Simulation summary

PBE predicts that V$_4$Al$_2$CO (space group No. 164) has a cell volume per atom of 11.8 Å3/atom.
LDA predicts that YSc$_2$N$_3$ (space group No. 123) (-1.5% biaxial strain in the (100) plane) has a cell volume per atom of 11.7 Å3/atom.
r2SCAN gives ThRu$_2$Ga$_2$ (space group No. 139) a cell volume per atom of 18.2 Å3/atom.
Experiment gives Tl3AsSe3 (R3m) a volume of 28.50 Å³/atom (diffraction). PBEsol gives thallium arsenic selenide (Tl$_3$AsSe$_3$) (space group No. 160) a cell volume per atom of 27.8 Å3/atom.
Experimentally, NiZn (Pm-3m) has a volume of 12.30 Å³/atom (diffraction). MACE-MPA-0 (machine-learned potential) predicts that NiZn (space group No. 187) has a cell volume per atom of 12.2 Å3/atom.
PET-OMat-S (machine-learned potential) gives ZrMoCSi (space group No. 160) a cell volume per atom of 14.6 Å3/atom.
PET-MAD-S 1.6 (machine-learned potential) predicts that GaIn$_5$N$_6$ (space group No. 8) has a cell volume per atom of 14.8 Å3/atom.
PET-OMAD-S (machine-learned potential) gives TiGe (space group No. 194) a cell volume per atom of 20.9 Å3/atom.
In experiments on unstrained YCu5 (P6/mmm), the volume is 14.81 Å³/atom (diffraction). LDA gives CaCu5-type YCu$_5$ (-1.5% biaxial strain in the (0001) plane) a cell volume per atom of 13.6 Å3/atom.
PBE+D3(BJ)+SOC gives GeC$_3$ (space group No. 187) a cell volume per atom of 13.4 Å3/atom.
rev-vdW-DF2 predicts that Si$_7$C$_6$Ge (space group No. 160) (at 6 GPa) has a cell volume per atom of 11.4 Å3/atom.
PET-OMat-S (machine-learned potential) gives Ag$_3$CuNi$_2$Sn$_2$ (space group No. 38) a cell volume per atom of 16.4 Å3/atom.
MACE-MPA-0 (machine-learned potential) gives La3GdPt4Bi4 (space group P-43m) (+0.75% uniaxial strain along [001]) a cell volume per atom of 27.5 Å3/atom.
PBEsol predicts that TaSiC$_2$ (space group No. 156) (P3m1 order with 38% unlike pairs) has a cell volume per atom of 12.1 Å3/atom.
revPBE gives Pb2HfNbO6 (space group P4/mmm, tetragonal) (at p = 9 GPa) a cell volume per atom of 13.6 Å3/atom.
PBE gives zinc-blende SiSn a cell volume per atom of 27.9 Å3/atom.